First-principles data

Task: estimate the hybrid DFT (HSE06) result for CoLi5SeO2 (space group P4/mmm, No. 123).
Answer: maximum atom-resolved spin moment 1.920 μB

Task: estimate the r²SCAN+rVV10 result for ordered MnSe0.5Te0.5 (space group P3m1, No. 156) (at the lattice parameters of Cd2SeTe).
Answer: maximum atom-resolved spin moment 4.663 μB

Task: estimate the HSEsol result for inverse Heusler AlCoMn2 (under +1.8% shear between [110] and [001]) (remark: doubtful).
Answer: maximum atom-resolved spin moment 3.687 μB

Q: What does hybrid DFT (HSE06) give for wolframite-type nickel(II) molybdate (at a pressure of 20 GPa)?
A: The maximum atom-resolved spin moment is 1.681 μB.
In experiments on NiMoO4 (C2/m) at ambient pressure, the ordered moment is 1.45 μB (for Ni, 1.5 K, neutron powder diffraction).